Calculated properties

Compound  Symmetry  Case  measured  Theory  Remark  Result
trigonal PoSbBr  P3m1, #156  -  -  r2SCAN+D3(BJ)  -  lattice parameter along the a axis 4.255 Å; c 6.471 Å; volumetric mass density 6.720 g/cm3; ⟨d_NN⟩ 3.055 Å; avg. interlayer spacing 6.471 Å
orthorhombic intermetallic YAl(001) surface  Cmcm, #63  6.6 Å film  -  HSE06 hybrid DFT  doubtful: it includes the strain energy of another functional's geometry  surface energy per unit area 1.19 J/m^2
tetragonal intermetallic TiNbMnRu  P4mm, #99  -  -  DFT (PBEsol)  -  softest optical mode frequency at q = 0 (negative if unstable) 140.1 1/cm
monoclinic intermetallic La3IrPt2(100) surface  C2/m, #12  20.6 Å film  -  GAM  -  average DOS within approximately ±0.2 eV of the Fermi level 0.701 states/eV per atom
tetragonal YTaO4 (yttrium tantalum oxide)  I41/amd, #141  -  YTaO4 (P2/c): volume = 12.21 Å³/atom (diffraction)  r2SCAN meta-GGA  -  cell volume per atom 14.7 A^3/atom
tetragonal Sr3SiO5  P4/ncc, #130  substitutional Ag impurity at the Sr site (6-fold site), 1 in 12  -  r2SCAN-L  -  total spin moment m_s of the cell 1 Bohr magnetons; largest single-site spin moment (m_max) 0.356 Bohr magnetons
triclinic In7P6As  P1, #1  neutral In vacancy (site 1 of 7), 28-atom cell  -  r2SCAN meta-GGA  doubtful: the moment doesn't fit the electron count, so bands are partly filled on this k-mesh  total spin moment m_s of the cell 0.663 Bohr magnetons; largest single-site spin moment (m_max) 0.149 Bohr magnetons
tetragonal Sr2Cu3Ga4Ge (strontium copper gallium germanide)  P-4m2, #115  -  -  r2SCAN meta-GGA  -  lattice parameter along the a axis 4.234 Å; c 10.67 Å
trigonal TiMoSe2Te2  P3m1, #156  substitutional S impurity at the Se site (site 4 of 4), 1 in 12  -  DFT-LDA  -  average DOS within approximately ±0.4 eV of the Fermi level 0.505 states/eV per atom
cubic intermetallic PtAg3  Pm-3m, #221  substitutional Fe impurity at the Ag site, 16.7% Fe  -  r2SCAN+rVV10  -  average DOS within approximately ±0.4 eV of the Fermi level 0.399 states/eV per atom; spin polarization near the Fermi level -40.36 %; total spin moment m_s of the cell 3.633 Bohr magnetons; largest single-site spin moment (m_max) 3.362 Bohr magnetons
Y3NbO7  C2221  neutral Y vacancy (7-fold site), 44-atom cell, from the pure elements  -  r2SCAN+D3(BJ)-ATM  doubtful: it includes the strain energy of another functional's geometry  E_f 14.35 eV
Ag2AuIn  P3m1  (11-20) surface, 9.0 Å film  -  WC  -  E_vac − E_F 4.18 eV